Computed values

Compound & Symmetry & Case & Functional & Cell volume per atom [Å³ per atom] & measured \\
\hline
ordered Sc0.5In0.5N & R-3m & [0001] axis strained uniaxially by +1.5% & PET-MAD-S 1.6 (machine-learned potential) & 12.0 & - \\
alpha-quartz SiO2 & P3121 & +1% biaxial strain in the (0001) plane & BKS (force field) & 12.9 & unstrained SiO2 (P3221): volume 13.03 Å³/atom (diffraction) \\
HfTi2N3 & C2/c & - & GGA-PBE & 10.4 & - \\
rock-salt strontium monosulfide & - & - & r²SCAN & 27.6 & volume 27.27 Å³/atom (diffraction) \\
ordered Al0.75Ga0.25N & Pm-3m & (001) in-plane biaxial strain of +2.25% & GGA-PBE & 9.0 & - \\
Cd6S3Se2Te & P4/mmm & at 8 GPa & PBE+D3(BJ) & 20.5 & - \\
W2CoB2 & Immm & -1% uniaxial strain along [100] & GGA-PBEsol & 10.1 & unstrained W2CoB2 (Immm): volume 10.26 Å³/atom (diffraction) \\
ordered Mg0.5Zn0.5O & P3m1 & (0001) in-plane biaxial strain of +3% & GGA-PBEsol & 12.0 & - \\
LuAuSn & F-43m & - & CHGNet 0.3.0 (machine-learned potential) & 24.5 & volume 23.58 Å³/atom (diffraction) \\
HfSiC2 & Cm & -2% biaxial strain in the (001) plane & PET-MAD-S 1.6 (machine-learned potential) & 11.6 & - \\
ordered Mg0.5Zn0.5 & P-6m2 & (0001) in-plane biaxial strain of +1.5% & PET-MAD-S 1.6 (machine-learned potential) & 18.4 & - \\
ordered InTe0.25Se0.625S0.125 & P3m1 & - & PET-MAD-S 1.6+D3(BJ) (machine-learned potential) & 30.4 & - \\
Al3AsSb2 & Imm2 & (001) in-plane biaxial strain of -3% & GGA-PBE & 26.9 & - \\
TiSi & Cmmm & +2.25% biaxial strain in the (001) plane & RPBE & 15.3 & - \\
LaY & P-6m2 & at 2 GPa & PET-MAD-S 1.6 (machine-learned potential) & 33.4 & - \\
RuCuTi2 & P4/mmm & - & rev-vdW-DF2 & 14.4 & - \\